{"formula": "Ge1 Si10 Sn1", "sg": "Cm", "case": "ε_biax = -3.6% in the (010) plane", "xc": "PBE", "lattice parameter along the a axis [angstrom]": 19.80, "unit cell dimension b [angstrom]": 4.034, "lattice constant c [angstrom]": 6.592, "mass density [g/cm^3]": 3.159, "average nearest-neighbor distance ⟨d_NN⟩ [angstrom]": 2.329, "shortest Sn–X distance (X in the first shell) [angstrom]": 2.497}
{"formula": "Bi1 Cu3 S3", "sg": "R3̄", "xc": "LDA", "computed smallest direct gap [eV]": 0.561, "experiment": "Bi1 Cu3 S3 (P212121): smallest direct gap = 1.18 eV (film, 80 K, optical absorption onset)"}